alpha-WO3 (P4/ncc): theory against experiment

### Lattice constant a
| source | value | notes |
|---|---|---|
| PBE | 5.34 Å | calculated |
| PBEsol | 5.272 Å | calculated |
| HSE06 | 5.248 Å | calculated |
| r2SCAN | 5.221 Å | calculated |
| experiment | 5.288 Å | diffraction |

### Volume
| source | value | notes |
|---|---|---|
| PBEsol | 13.56 Å³/atom | calculated |
| HISS | 13.51 Å³/atom | calculated |
| r2SCAN+D4 | 13.39 Å³/atom | calculated |
| HSE06 | 13.71 Å³/atom | calculated |
| PET-OMAD-S (machine-learned potential) | 13.66 Å³/atom | calculated |
| PBE | 14.21 Å³/atom | calculated |
| PET-MAD-S 1.6 (machine-learned potential) | 13.61 Å³/atom | calculated |
| MACE-MPA-0 (machine-learned potential) | 14.36 Å³/atom | calculated |
| r2SCAN | 13.54 Å³/atom | calculated |
| WC | 13.45 Å³/atom | calculated |
| r2SCAN-L | 13.63 Å³/atom | calculated |
| AM05 | 13.42 Å³/atom | calculated |
| LDA | 13.12 Å³/atom | calculated |
| rev-vdW-DF2 | 13.59 Å³/atom | calculated |
| experiment | 13.74 Å³/atom | diffraction |

### Lattice constant c
| source | value | notes |
|---|---|---|
| HSE06 | 7.964 Å | calculated |
| PBE | 7.97 Å | calculated |
| r2SCAN | 7.946 Å | calculated |
| PBEsol | 7.833 Å | calculated |
| experiment | 7.863 Å | diffraction |